{"compound": "Nb4W5Mo", "space_group": "P4/mmm", "method": "r²SCAN", "reflectance at 589 nm [%]": 56.53, "refractive index at 193 nm": 1.055, "extinction coefficient at 193 nm": 3.346}
{"compound": "Lu2Si2S7", "space_group": "C2/m", "method": "r²SCAN", "formation energy [eV/atom]": -1.3}
{"compound": "RbNaPb2Sb2", "space_group": "P3m1", "method": "PBEsol", "lowest optical phonon at the zone centre (negative if imaginary) [cm⁻¹]": 28.04}
{"compound": "Sn3Si3C4Ge2", "space_group": "Pmm2", "method": "PBEsol", "volume [Å³/atom]": 16}
{"compound": "InScZnO4", "space_group": "R3m", "method": "PBEsol", "volume [Å³/atom]": 13}
{"compound": "ScBiTe", "space_group": "P4/nmm", "method": "PBEsol", "shear modulus (Hill average) [GPa]": 29.59, "Young's modulus (Hill average) [GPa]": 77.11, "elastic constant C11 [GPa]": 105.0, "elastic constant C12 [GPa]": 71.11, "elastic constant C13 [GPa]": 30.61, "elastic constant C33 [GPa]": 115.4}
{"compound": "HfMo5", "space_group": "Cmmm", "method": "HSE06", "lowest optical phonon at the zone centre (negative if imaginary) [cm⁻¹]": 154.7}
{"compound": "CoPd4Zn", "space_group": "P4/mmm", "method": "vdW-DF2", "density of states within about 0.2 eV of the Fermi level [states/eV per atom]": 0.743, "spin polarisation near the Fermi level [%]": -56.61, "largest spin moment on one atom [μB]": 1.971}
{"compound": "Rb2CaMgSb2", "space_group": "P-4m2", "system": "uniaxial [001] strain of +1%", "method": "GW (G0W0@PBEsol)", "theoretical smallest direct gap [eV]": 1.840}
{"compound": "CsPtO6I", "space_group": "P312", "method": "TM", "formation energy [eV/atom]": -0.9}
{"compound": "In2Si5", "space_group": "R-3m", "method": "RPA@r2SCAN", "formation energy [eV/atom]": 0.5}
{"compound": "K2GeI6", "space_group": "I4/m", "method": "r²SCAN", "formation energy [eV/atom]": -1.0}
{"compound": "ZnAl2O4 spinel", "method": "PBEsol", "volume [Å³/atom]": 9, "observed": "volume 9.44 Å³/atom (diffraction)"}
{"compound": "Sc2Ir2Zn", "space_group": "Immm", "method": "PBEsol", "density of states within about 0.2 eV of the Fermi level [states/eV per atom]": 0.532}
{"compound": "TiSSe", "space_group": "I212121", "method": "optB88-vdW", "formation energy [eV/atom]": -1.1}
{"compound": "CaLaCo4As4", "space_group": "P4/mmm", "method": "HSE06", "density of states within about 0.2 eV of the Fermi level [states/eV per atom]": 0.313, "spin polarisation near the Fermi level [%]": -16.83, "shear modulus (Hill average) [GPa]": 67.55, "Young's modulus (Hill average) [GPa]": 165.2, "elastic constant C11 [GPa]": 223.2, "elastic constant C12 [GPa]": 29.41}
{"compound": "Rb2MnFeC6N6", "space_group": "Fm-3m", "system": "-0.5% uniaxial strain along [111]", "method": "r²SCAN", "volume [Å³/atom]": 16}
{"compound": "Y4Hf3Si3O18", "space_group": "Cm", "method": "HSE06", "electron effective mass [m_e]": 1.24}
{"compound": "SiSe2", "space_group": "C2221", "method": "r²SCAN", "hole mass (harmonic mean over directions) [m_e]": 2.250}
{"compound": "CaBiSe2Br", "space_group": "C2/m", "method": "GLLB-SC", "theoretical smallest direct gap [eV]": 3.073}
{"compound": "Cd3WN4", "space_group": "I-42m", "method": "PBEsol", "elastic constant C33 [GPa]": 163.0, "elastic constant C44 [GPa]": 47.93, "Poisson's ratio (Hill average)": 0.363, "longitudinal speed of sound in a polycrystal [km/s]": 4.793, "transverse speed of sound in a polycrystal [km/s]": 2.221, "elastic Debye temperature [K]": 301.1}
{"compound": "MgHg2Te3", "space_group": "Cc", "method": "revTPSS", "theoretical smallest direct gap [eV]": 0.454}
{"compound": "Ag2ZnSnS4", "space_group": "P2", "method": "PET-OMat-S (machine-learned potential)", "shear modulus (Hill average) [GPa]": 12.95, "Young's modulus (Hill average) [GPa]": 35.78, "highest zone-centre vibration of the computed cell [cm⁻¹]": 320.0, "energy relative to the P-42c order [meV/atom]": 97.34, "Poisson's ratio (Hill average)": 0.381, "longitudinal speed of sound in a polycrystal [km/s]": 3.841}
{"compound": "MnTiF6", "space_group": "P-1", "system": "under biaxial strain of -3% in the (010) plane", "method": "PBEsol", "magnetic moment [μB/atom]": 0.0}